Calculated properties

r²SCAN gives PbGe9 [Imm2] a formation energy per atom of 0.1 eV per atom.
PBE predicts that ScIn₂N₃ [Cmc2₁] (+0.5% uniaxial strain parallel to [001]) has a volume of 15 Å³ per atom.
PBEsol+D3(BJ) predicts that KClF₄ [I4/mcm] has an electron effective mass m* of 1.57 m₀.
GFN1-xTB (tight binding) gives ordered Sn₀.₅Ge₀.₅ [R3̄m] ((0001) biaxial strain, ε = +1%) a volume of 29 Å³ per atom.
PBE+U predicts that Sr₂LaMn₃O₉ [C2/m] has a volume of 12 Å³ per atom.
r²SCAN gives Pt₃Co₅Si₈ [Cm] a calculated E_gap of 0.0 eV.
As measured, unstrained Ba3PbO (Pm-3m) has a volume of 32.54 Å³/atom (diffraction). PBEsol gives inverse perovskite Ba3PbO [Pm-3m] (-0.8% biaxial strain in the (001) plane) a volume of 32 Å³ per atom.
When CdTe (F-43m) is measured, the highest zone-centre phonon is 141 cm⁻¹ (Raman scattering). MACE-MPA-0 (machine-learned potential) gives wurtzite CdTe [P6₃mc] (remark: without LO-TO splitting) an ω_max(Γ) of 131 cm^-1.
PBE predicts that fluorite-type NiSi₂ has a lowest zone-center optical phonon frequency (negative if imaginary) of 296.1 cm^-1.
RPBE gives TaWMo2P4 [Pmm2] (-1.6% biaxial strain in the (001) plane) a volume of 15 Å³ per atom.
In experiments on CaMnO3 (Pnma), the ordered moment is 2.6 μB (for Mn). LDA predicts that CaMnO₃ [P6₃/mmc] (remark: not the ground state) has a maximum site-projected spin moment of 2.514 μ_B.
mBJ gives Zn₆S₃SeTe₂ [P3m1] a calculated minimum vertical band gap of 1.536 eV.
PBEsol predicts that KLiTa₂O₆ [R32] has a harmonic average of the effective mass of holes over crystal directions of 2.037 m₀.
PET-MAD-S 1.6 (machine-learned potential) predicts that YSc₂AlN₄ [I4/mmm] has a formation energy per atom of -1.8 eV per atom.
LDA gives AlBNAs [P3m1] a harmonic average of the effective mass of holes over crystal directions of 0.328 m₀, a VRH shear modulus G of 108.5 GPa, a Hill Young's modulus EH of 264.2 GPa, an elastic stiffness constant C11 of 346.9 GPa and an elastic stiffness constant C12 of 74.87 GPa.
r²SCAN+D3(BJ) gives SrTl [Pm3̄m] (in the SrHg lattice) an average DOS within approximately ±0.2 eV of the Fermi level of 0.485 states/eV per atom and a mean carrier speed at the Fermi energy of 8.894 10⁵ m/s.
HSEsol gives a two-dimensional structure of ordered W₀.₅Mo₀.₅Se₂ (remark: doubtful: the step to a band edge, which was taken from another method's bands, may not hold here) a CBM depth below vacuum of 5.2 eV.
PBE+D3 predicts that GaAlAsSb [P3m1] (remark: without LO-TO splitting) has an ω_max(Γ) of 352 cm^-1.
PBE gives a two-dimensional structure of CaH₂O₂ (biaxially strained in plane by +1.5%) a lowest zone-center optical phonon frequency (negative if imaginary) of 226.4 cm^-1.
HSE06@PBE predicts that CdPtCl₆ [R3̄] has a calculated minimum vertical band gap of 2.733 eV.
PBEsol predicts that BaPbZr₂O₆ [P4/mmm] (+1.6% uniaxial strain parallel to [001]) has a strain-induced change in total energy of 3.054 meV per atom and a stress along the uniaxial loading direction (positive for tension) of 4.220 GPa.
PBEsol predicts that trigonal K₂GeF₆ (-0.5% uniaxial strain parallel to [0001]) has a strain-induced change in total energy of 0.142 meV per atom and a stress along the uniaxial loading direction (positive for tension) of -0.215 GPa.
Measurements on BaCuSF (P4/nmm) find a band gap of 3.2 eV (298 K, bulk, undoped). LDA gives BaCuSF [P4/nmm] (in the BaCuSeF lattice) a calculated minimum vertical band gap of 1.398 eV.
PBEsol gives Fe₃CoPt₂ [P3m1] (remark: doubtful: the run may have ended in a false, metastable or unconverged electronic or spin state) an average DOS within approximately ±0.2 eV of the Fermi level of 1.657 states/eV per atom, a degree of spin polarisation around EF of -10.05 % and a maximum site-projected spin moment of 2.714 μ_B.